Simulation summary

crystal	space group	case	method	remark	result	measured
Fe$_{3}$Ni$_{2}$	R-3m, #166	-	DFT (LDA)	-	calculated bandgap 0.00 eV	-
Mo3CrN4	P-3m1	-	PET-OMat-S (machine-learned potential)	-	C44 203.6 GPa; Poisson's ratio (Hill) 0.247; polycrystalline longitudinal sound velocity 8.233 km/s; polycrystalline transverse sound velocity 4.770 km/s; θ$_{D}$^el 738.9 K	-
delta′-dititanium nitride	-	-	PET-OMat-S (machine-learned potential)	-	mean atomic volume 12.8 A^3/atom	volume 12.58 Å³/atom (diffraction)
cobalt(II) selenide	P4/nmm, #129	atomically thin sheet, 1 layer	MACE-MPA-0 (machine-learned potential)	doubtful: it includes the strain energy of another functional's geometry	E$_{f}$ -0.25 eV/atom	-